Calculated properties

- LiSb3O8 in P21/c, monoclinic: GW (G0W0@PBEsol) theoretical width of the largest electronic gap close to E_F 2.994 eV, theoretical HOMO-LUMO energy gap ΔE_HL 2.994 eV
- Mg2CrMn3S8 in R-3m, rhombohedral: HSE06 mean density of states in a window of roughly ±0.4 eV centred on E_F 0.270 states/eV per atom, electron spin polarization in an energy window around E_F 100 %, largest on-site spin moment 4.153 μB
- ZrRhCuIn, (110) thin film, about 9 Å thick, with Ag for the outermost Cu: vdW-DF3-opt2 mean density of states in a window of roughly ±0.2 eV centred on E_F 0.761 states/eV per atom
- beta-silver gallium oxide, (010) facet, 14.2 Å film: PBEsol ionization potential 6.81 eV
- La5Ag2Sb in I4/mcm, tetragonal, substitutional Cu on the Ag site, 1 in 8: HSE12 mean density of states in a window of roughly ±0.4 eV centred on E_F 0.778 states/eV per atom
- Zr3Sn in Pm-3m, (111) surface, 7.6 Å film: PBEsol mean density of states in a window of roughly ±0.2 eV centred on E_F 1.417 states/eV per atom
- BiBr3 in R-3: PET-OMAD-S+D3(BJ) (machine-learned potential) volume per atom 32.0 Å^3/atom [expt.: BiBr3 (C2/m): volume = 36.37 Å³/atom (diffraction)]
- PtAu2 in P-3m1, trigonal, (11-20) facet, 7.1 Å film: r2SCAN mean density of states in a window of roughly ±0.2 eV centred on E_F 0.508 states/eV per atom